Calculated properties

GaAlO$_3$ (R3m)
functional: SevenNet-0 (machine-learned potential)
energy of formation: -2.42 eV/atom

LaAl$_6$ (Pm$\bar{3}$m)
functional: r2SCAN meta-GGA
energy of formation: 0.49 eV/atom

TaTiSi$_2$ (Pmmm)
functional: DFT (PBEsol)
remark: doubtful: it includes the strain energy of another functional's geometry
energy of formation: -0.45 eV/atom

Rb4RhAuC4 (P-3m1)
functional: DFT (PBEsol)
remark: doubtful: it includes the strain energy of another functional's geometry
energy of formation: 0.20 eV/atom

NiPdSi (F$\bar{4}$3m)
functional: DFT (PBE)
energy of formation: -0.46 eV/atom

Mo$_4$AlSe$_8$ (F$\bar{4}$3m)
functional: DFT (PBEsol)
energy of formation: -0.66 eV/atom

L12 YIn$_3$
functional: r2SCAN meta-GGA
energy of formation: -0.54 eV/atom

PbSnHfTiO$_6$ (F$\bar{4}$3m)
functional: DFT (PBEsol)
energy of formation: -2.47 eV/atom

AgHgO (P4/mmm)
functional: SevenNet-0 (machine-learned potential)
energy of formation: 0.02 eV/atom

Y$_5$Co$_2$In$_4$ (Pbam)
functional: DFT (PBE)
energy of formation: -0.45 eV/atom

ReSSe (P6$_3$mc)
functional: PBE+D3(BJ)
energy of formation: -0.27 eV/atom

TiSnAs2Se2 (Imm2)
functional: DFT (PBE)
energy of formation: -0.37 eV/atom

NiFe (R$\bar{3}$m)
functional: r2SCAN meta-GGA
remark: doubtful: it includes the strain energy of another functional's geometry
energy of formation: 0.01 eV/atom

MnCoNi$_6$ (R$\bar{3}$m)
functional: SevenNet-l3i5 (machine-learned potential)
energy of formation: 0.07 eV/atom

Bi$_4$NI (P3m1)
functional: DFT-LDA
energy of formation: 0.17 eV/atom

Rb$_2$Y$_2$S$_3$O (Pm)
functional: DFT (PBEsol)
energy of formation: -2.08 eV/atom

tetragonal BaTiO$_3$
functional: DFT (PBE)
remark: doubtful: it includes the strain energy of another functional's geometry
energy of formation: -3.09 eV/atom
experiment: formation enthalpy -1660 kJ/mol (298 K, Barin's thermochemical tables)

Mg$_3$Cu$_2$O$_5$ (I4/mmm)
functional: DFT (PBEsol)
energy of formation: -1.87 eV/atom

La$_4$FeZnO$_8$ (P1)
functional: PBE+U
energy of formation: -3.15 eV/atom

HfZr$_3$AlN$_3$ (P$\bar{6}$m2)
functional: PET-OMAD-S (machine-learned potential)
energy of formation: -1.61 eV/atom

ordered ZnS$_{0.5}$Se$_{0.5}$ (Amm2)
functional: DFT-LDA
remark: doubtful: it includes the strain energy of another functional's geometry
energy of formation: -0.41 eV/atom

Li$_3$VF$_6$ (P2$_1$/c)
functional: PBE+U
energy of formation: -3.21 eV/atom

YGaN2 (Cm)
functional: r2SCAN meta-GGA
remark: doubtful: it includes the strain energy of another functional's geometry
energy of formation: -1.05 eV/atom

CsCrCl3 (C2/m)
functional: MACE-MPA-0 (machine-learned potential)
remark: not the ground state
energy of formation: -1.52 eV/atom